According to r2SCAN+rVV10, GaGeS3 [P-31m] has a total magnetic moment per atom of 0.0 μB/atom.
At the r2SCAN level, Zr3MgN4 [No. 139] shows a ρ_calc of 6.30 g cm⁻³, a decomposition energy ΔEd (compound minus competing phases) of 14 meV/atom, a cohesive energy (E_coh) of 6.54 eV/atom and a density of states at the Fermi level of 0.22 per eV per atom.
According to r2SCAN+rVV10, In2Ir2Ac [No. 139] has an E_f of -0.5 eV/atom.
According to r2SCAN, from the optical spectrum, CuRh5 [No. 123] has an ωp,intra of 7.11 eV.
According to TASK, SnLuSbO6 [No. 149] has a calculated smallest vertical gap minus fundamental gap at the TASK level of 0.06 eV.
According to r2SCAN, Hf3LaN4 [No. 166] has a cell volume per atom of 13 Å3/atom.
At the HSE06 level, TaNdSr2O6 [No. 14] (remark: 4f levels left out) shows a calculated band gap of 5.3 eV.
At the HSE06 level, paraelectric Nb2Bi2PbO9 shows a cell volume per atom of 13 Å3/atom. As measured, it has a volume of 13.78 Å³/atom (diffraction).
According to r2SCAN, TaInMg2O6 [No. 146] has a ρ_calc of 6.53 g cm⁻³, a decomposition energy ΔEd (compound minus competing phases) of 21 meV/atom and a cohesive energy (E_coh) of 5.85 eV/atom.
At the r2SCAN+rVV10 level, BiAgCs2Br6 double perovskite(111) surface shows a γ_surf of 0.2 J/m2.
At the DD-RSH-CAM with spin-orbit coupling level, BeSr2Si2O7 [No. 113] shows a calculated band gap of 9.1 eV.
According to r2SCAN, on the structure from HSE06, scheelite-type MoSrO4 [No. 88] has an optical relative permittivity at the r²SCAN level of 3.39.
According to HSE06, ZnCd2Se2S [No. 44] (temperature: 300) has a lattice thermal conductivity along the most conductive direction at 300 K from the Boltzmann transport equation with HSE06 of 7.75 W m⁻¹ K⁻¹, an average isotopically pure lattice thermal conductivity at 300 K (BTE, HSE06) of 7.75 W m⁻¹ K⁻¹, a proportion of heat-carrying phonon scattering due to 4-phonon interactions at 300 K (Peierls-Boltzmann equation, HSE06 hybrid functional) of 18.4 %, a HSE06 BTE mean free path Λ50 at 50% thermal conductivity accumulation at 300 K of 233.1 nm, a lattice contribution to the a-axis thermal conductivity at 300 K (HSE06 + BTE) of 7.72 W m⁻¹ K⁻¹ and a κ_lat along the b axis at 300 K from the phonon Boltzmann equation in HSE06 of 7.33 W m⁻¹ K⁻¹.
At the r2SCAN, with independent particles level, Al5Cu5Sc2 [No. 187] shows a film k at 365 nm of 2.98 and a film n at 365 nm of 2.34.
According to Boltzmann equation in r2SCAN, Ga2Cu2Se3S [No. 5] has an off-diagonal share of the lattice thermal conductivity at 300 K from r2SCAN Boltzmann transport of 1.40 %, a ratio of maximum to minimum directional lattice thermal conductivity at 300 K from the Boltzmann transport equation with the r2SCAN functional of 1.11, a smallest principal value of the lattice thermal conductivity tensor at 300 K from the Boltzmann transport equation with r²SCAN of 6.77 W m⁻¹ K⁻¹, a mean relative phonon linewidth at 300 K (BTE, r2SCAN) of 2.11 % and an orientation-averaged phonon thermal conductivity at 300 K from r²SCAN Boltzmann transport calculations of 7.05 W m⁻¹ K⁻¹.
According to r2SCAN, Na2ZnGe3 [Cm] has a cell volume per atom of 20 Å3/atom.